PbCd3S4 (Cm, #8) by HSE06 → energy of formation -0.65 eV per atom
Al2O3 (R3m) by r2SCAN → volume 9.0 Å³ per atom [lab value: Al2O3 (R-3c): volume 8.49 Å³/atom (298 K, diffraction)]
MgHfPtZn (F-43m, #216) by optB86b-vdW (remark: without LO-TO splitting) → top optical phonon 268 cm⁻¹
ordered InP0.4Sb0.6 (Imm2, #44) by PBEsol → lowest optical phonon at the zone centre (negative if imaginary) 34.62 cm⁻¹, mean lattice thermal conductivity at 300 K 8.993 W/(m K), mean lattice thermal conductivity at 300 K with a single isotope of each element 9.018 W/(m K)